Simulation summary

Pd1 Th1(001) [Pnma, orthorhombic], 11.6 Å thin film by DFT (r2SCAN) => mean distance to the nearest neighbour 2.905 Å, distance between the film's outermost nuclei 10.29 Å, shortest distance between two atoms 2.846 Å
NbC [P63/mmc], (10-10) surface, 9.6 Å film by DFT-LDA (remark: doubtful: it includes the strain energy of another functional's geometry) => surface energy 2.43 J/m² [experiment: NbC (Fm-3m): mean surface energy 2.35 J/m²]
Cr2 Mg1 O4 [I4<sub>1</sub>/amd, tetragonal], neutral Cr vacancy defect, 28-site supercell by DFT (r2SCAN) => net spin moment of the cell 2 μB, largest spin moment on one atom 2.842 μB
ordered In<sub>0.4</sub>Al<sub>0.6</sub>As [C2, monoclinic] by MACE-MPA-0 (machine-learned potential) => volume 25.6 Å³ per atom
B2 MgSc [Pm-3m], Cu substituting for Mg, 1 in 16 by PET-MAD-S 1.6 (machine-learned potential) => substitution energy -0.16 eV
cubic CaTiO<sub>3</sub> [Pm-3m, cubic] by DFT (r2SCAN) => volume 11.4 Å³ per atom [experiment: CaTiO3 (Pnma): volume 11.18 Å³/atom (298 K, diffraction)]
rutile-type WO<sub>2</sub>(001), 5.3 Å thin film by DFT (PBE) (remark: doubtful: it includes the strain energy of another functional's geometry) => surface energy 1.22 J/m²
Ag3 Al4(100) [C2/m, monoclinic], 17.2 Å thin film by DFT (PBEsol) => mean distance to the nearest neighbour 2.702 Å, distance between the film's outermost nuclei 16.02 Å, shortest distance between two atoms 2.649 Å
wurtzite AlAs [P6<sub>3</sub>mc, hexagonal], Zn-on-Al substitution, 1/18 substitution by DFT (r2SCAN) => lattice constant a 4.003 Å, lattice constant c 6.586 Å, mean distance from the doped site to its 4 nearest neighbours 2.454 Å, change in volume per atom -0.093 %
Co1 Ni3 Si8 [Pmmm, orthorhombic], As-on-Si substitution (next to 2 Co, 2 Ni and 6 Si), x_As = 6.25% by DFT (PBEsol) => lattice constant a 3.809 Å, lattice constant b 5.396 Å, lattice constant c 7.612 Å, mean distance from the doped site to its 10 nearest neighbours 2.591 Å, change in volume per atom 1.854 %
S1 Se1 W1 [P-3m1, trigonal], sheet, 1-layer by HSE06@PBE => theoretical smallest direct gap 2.354 eV [experiment: S1 Se1 W1 (alloy, P63/mmc): optical gap 1.77 eV (1 layer, micro-photoluminescence peak)]
Mg4SnGeSi2N8 [P1] by DFT (PBE) (remark: doubtful: it includes the strain energy of another functional's geometry) => formation energy -0.87 eV per atom
Nb1 S3 Se1 W1 [Pmm2, orthorhombic] by GFN1-xTB (tight binding) => density of states within about 0.4 eV of the Fermi level 0.574 states/eV per atom
ordered AlP<sub>0.25</sub>As<sub>0.5</sub>Sb<sub>0.25</sub>(11-20) [R3m, rhombohedral], 4.1 Å thin film by SevenNet-0 (machine-learned potential) => surface energy 0.43 J/m²
Al5As4Sb [I-4m2], (100) surface, 6.1 Å film by hybrid DFT (HSE06) => electron affinity 4.94 eV
SbVC2 [R3m], sheet, 2 layers by PBE+D2 (remark: doubtful) => ionization potential 5.69 eV
Si8 Ta1 Ti2 Zr1 [Pmm2, orthorhombic] by rVV10 => density of states within about 0.4 eV of the Fermi level 0.369 states/eV per atom
ScInSb2Te6, sheet by DFT (PBEsol) => lattice constant a 4.187 Å, lattice constant b 7.333 Å, height between the outermost atoms 7.246 Å
Co3 Ge1 Si2 Ti3 [P-6, hexagonal], Ga-on-Si substitution (next to 3 Co and 6 Ti), 1/6 substitution by DFT (PBEsol) => density of states within about 0.4 eV of the Fermi level 0.751 states/eV per atom
Fe2 Lu1 [Fd-3m, cubic] by revPBE => density of states within about 0.4 eV of the Fermi level 0.834 states/eV per atom, spin polarisation near the Fermi level -3.03 %, largest spin moment on one atom 1.729 μB [experiment: ordered moment 1.7 μB (for Fe, by neutron diffraction)]
C1 Hf1 Mo1 [P3m1, trigonal] by DFT (PBE) => elastic constant C13 121.9 GPa, elastic constant C33 383.7 GPa, elastic constant C44 41.03 GPa, Poisson's ratio (Hill average) 0.371, longitudinal speed of sound in a polycrystal 5.093 km/s, transverse speed of sound in a polycrystal 2.308 km/s
Li2 N3 Na1 O6 [Imm2, orthorhombic] by DFT (PBE) => mean electron effective mass 4.29 electron masses
Mo1 Ru1 [P-6m2, hexagonal], neutral Ru vacancy defect, Ru-rich case, periodic cell with 36 atoms by PET-OMAD-S (machine-learned potential) => formation energy 3.12 eV
Al1 F1 O1 [Pmmn, orthorhombic], sheet, 3L by PBEsol+D3(BJ) => electron affinity 2.50 eV